r²SCAN+rVV10 predicts that strontium manganese germanide (SrMnGe) in P4/nmm, #129 has a maximum local moment m_max of 4.00 μ_B, a saturation magnetisation μ_0M_s of 0.00 T and an energy of the lowest non-ferromagnetic order relative to the ferromagnetic state of -288 meV per magnetic atom. Experiment gives it an ordered moment of 3.29 μB (powder, for Mn, neutron diffraction).

r2SCAN predicts that RbAcSiO4 in Pnma, #62 has an atomic volume of 15 Å^3/atom.

r2SCAN predicts that magnesium indium oxide (Mg9In2O12) in C2/m, #12 has a magnetic moment per atom of 0.0 μB per atom.

r2SCAN gives intermetallic Hf4CuAu3 in Pmm2, #25 an atomic volume of 19 Å^3/atom.

r²SCAN+rVV10 predicts that V_{Se}[0] in NaNbMo3Se6S2 in P63/mmc, #194 (Se-rich) has a formation energy of 2.9 eV.

mBJ gives K2AgSbS3 in P213, #198 a calculated minimum direct gap minus fundamental gap with the modified Becke–Johnson potential of 0.02 eV.

r²SCAN+rVV10 gives V_{Se}[0] in calcium cadmium selenide (Ca3CdSe4) in I4/mmm, #139 a ΔM_tot per vacancy of 0.00 μ_B.

r2SCAN gives the (001) surface of NiBe3 in I4/mmm (no spin) a specific surface energy of 2.6 J/m².

r2SCAN gives calcium lead ruthenium oxide (CaPb3Ru4O14) in R-3m, #166 (remark: the magnetic order is undecided) a maximum local moment m_max of 1.08 μ_B, a saturation magnetisation μ_0M_s of 0.00 T and a Fermi-level spin polarization magnitude of 0.00 %.

r2SCAN gives a (0 0 1) slab of intermetallic Ru3Rh in C2/m, #12 a workfunction of 5.0 eV.

r2SCAN gives a (1 0 0) slab of Zr3ON3 in I-43m, #217 a r2SCAN-calculated energy of nondissociative adsorption of CO2 of -1.76 eV.

r2SCAN predicts that the (001) surface of Cu2Cd3Ge2S8 in P-4 has a specific surface energy of 0.6 J/m².

r²SCANh predicts that W3MoTe12O48 in P-1, #2 has a formation energy of -1.2 eV per atom.

r2SCAN predicts that a (1 1 1) slab of lithium praseodymium oxide (LiPrO2) in P21/c, #14 has a specific surface energy of 1.1 J/m².

PBEsol predicts that a (0 0 1) slab of intermetallic Ti2Al3 in C2/m, #12 has a workfunction of 4.5 eV.

r²SCAN+rVV10 predicts that Nd3AsTe3 in R3c, #161 has a modulus of rigidity (G) of 33 GPa and a Young's modulus of 84 GPa.

r²SCAN+U ΔSCF, scaled to measurement predicts that Rb6BaCa4Zr3O14 in C2/m, #12 has a predicted lowest Ce³⁺ 4f → 5d excitation energy of 1.96 eV.

r2SCAN gives Li15MnPO7 in P1 a bulk modulus B of 48 GPa.

r2SCAN predicts that CsK6Lu7Hf5O24 in C2/m has a modulus of rigidity (G) of 29 GPa and a Young's modulus of 74 GPa.

r2SCAN gives HgTa2PS2 in P-6m2 a mass density of 9.07 g/cc, an atomization energy per atom of 5.21 eV per atom and a density of states at the Fermi energy of 0.356 per eV per atom.

r2SCAN gives intermetallic Co16Ni13 in I-43m, #217 a mass density of 9.02 g/cc, an energy above the convex hull of competing phases of 98 meV atom⁻¹, an atomization energy per atom of 4.62 eV per atom and a density of states at the Fermi energy of 0.79 per eV per atom.

r2SCAN gives Cu2AgZn3 in Immm a magnetic moment per atom of 0.0 μB per atom.

r2SCAN predicts that calcium hafnium oxide (Ca4HfO6) in R-3c, #167 has a magnetic moment per atom of 0.0 μB per atom.

the study of a defect (r²SCAN, against HSE06's band edges) gives Au_{i} in Y2MgGeO6 in P21/c, #14 a formation energy of the defect with the Fermi level at mid-gap, under growth conditions that favour it of 7.67 eV and a gold interstitial defect formation energy relative to the pure element, with the Fermi level at midgap of 7.67 eV.